1. Mg2YCSb (space group P4/mmm): r²SCAN volume 19.6 Å³ per atom
2. MoFeCo₂P₂ (space group P6̄2m, no. 189): PBE volume 11.6 Å³ per atom
3. NiSi (space group P4/mmm, no. 123): PET-OMat-S (machine-learned potential) volume 11.2 Å³ per atom [experiment: NiSi (Pnma): volume 12.09 Å³/atom (diffraction)]
4. delafossite LaCuO₂ (space group R3̄m, no. 166): PBE volume 18.4 Å³ per atom [experiment: volume 18.10 Å³/atom (diffraction)]
5. In₂AlGaAs₄ (space group P3m1, no. 156), at 3 GPa: MACE-MPA-0 (machine-learned potential) volume 25.4 Å³ per atom
6. In₄GaP₃Sb₂ (space group R3m, no. 160), -4.5% biaxial strain in the (11-20) plane: SevenNet-0 (machine-learned potential) volume 28.0 Å³ per atom
7. Ta₂NbSi₆ (space group C222, no. 21): PBEsol volume 14.3 Å³ per atom
8. AlB3N2As2 (space group Pmm2), at 2 GPa: LDA volume 12.5 Å³ per atom
9. Li₃SrScTe₄ (space group P4̄3m, no. 215): r²SCAN volume 34.3 Å³ per atom
10. ZrSn₃S₈ (space group R3̄m, no. 166), -1.5% biaxial strain in the (0001) plane: PBEsol volume 22.5 Å³ per atom
11. SnGeS2 (space group Cmc21): vdW-DF-cx volume 22.7 Å³ per atom
12. Li2IrIn (space group F-43m), at 5 GPa: LDA volume 14.1 Å³ per atom [experiment: Li2IrIn (Fm-3m) at ambient pressure: volume 17.01 Å³/atom (diffraction)]
13. Mn₃IrAl₃Sn (space group P6̄m2, no. 187), -0.8% biaxial strain in the (0001) plane: MACE-MPA-0 (machine-learned potential) volume 14.4 Å³ per atom
14. Ba₂HfZrP₄ (space group P4mm, no. 99), +1% biaxial strain in the (001) plane: PBEsol volume 27.9 Å³ per atom
15. rhombohedral BiAlO₃ (space group R3c, no. 161): PBEsol volume 11.0 Å³ per atom
16. VCuBr₂F (space group P2/m, no. 10), at 2.5 GPa: LDA volume 18.0 Å³ per atom